Computed values

When the (001) monoclinic BiGaSe3 surface (P2_1/m, monoclinic) (20.0 Å film) is calculated with DFT-LDA, the electron affinity is 4.02 eV.
We ran hybrid DFT (HSE06) on the (110) tetragonal aluminium nitride surface (P4_2/mnm, tetragonal) (5.6 Å film) and found that its electron affinity is 3.73 eV. In the lab, AlN (phase not stated) shows an electron affinity of 1.9 eV (clean surface, approximate).
We ran optB86b-vdW on the (11-20) rhombohedral InSbSnS surface (R3m, rhombohedral) (9.5 Å film) and found that its electron affinity is 4.07 eV.
We ran hybrid DFT (HSE06) on the (10-10) surface of MgZn2F6 (P-31m) (13.3 Å film) and found that its electron affinity is 2.58 eV.
We ran mTASK on a 2D sheet of HfZrTi2Se8 and found that its electron affinity is 4.98 eV.
When the (101) surface of ScCuOS (P4/nmm) (13.2 Å film) is calculated with DFT (PBEsol), the electron affinity is 3.27 eV.
When the (100) surface of In4GaP4Sb (Imm2) (6.3 Å film) is calculated with HSE12s+SOC, the electron affinity is 4.55 eV.
We ran BEEF-vdW on the (001) orthorhombic BaHfSe3 surface (Cmcm, orthorhombic) (7.8 Å film) and found that its electron affinity is 3.50 eV.
When the (010) monoclinic Sc2InN3 surface (C2/c, monoclinic) (9.6 Å film) is calculated with HISS, the electron affinity is 3.13 eV.
When a 2D sheet of rhombohedral zirconium(IV) selenide (R-3m, rhombohedral) (4 layers) is calculated with TASK, the electron affinity is 4.93 eV. Experimentally, ZrSe2 (P-3m1) has an electron affinity of 5.02 eV ((001) face, photoemission threshold minus known band gap).
When the (100) surface of NaAcPb2S4 (I4/mmm) (11.8 Å film) is calculated with hybrid DFT (HSE06), the electron affinity is 2.42 eV.
We ran DFT (r2SCAN) on a 2D sheet of monoclinic SnGeS2Se2 (P2_1/m, monoclinic) (2 layers) and found that its electron affinity is 5.43 eV.
We ran r²SCAN+D3(BJ) on the (100) orthorhombic In2GaAs3 surface (Cmc2_1, orthorhombic) (4.1 Å film) and found that its electron affinity is 3.40 eV.
When a sheet of Sc2S2BrI (Pmm2) (2 layers) is calculated with rVV10 (remark: doubtful), the electron affinity is 4.53 eV.
When the (010) surface of Cs2AgCl7 (I4/mmm) (15.1 Å film) is calculated with DFT (PBEsol), the electron affinity is 5.95 eV.
When the (11-20) surface of Ga4NP3 (P3m1) (9.2 Å film) is calculated with hybrid DFT (HSE06), the electron affinity is 3.85 eV.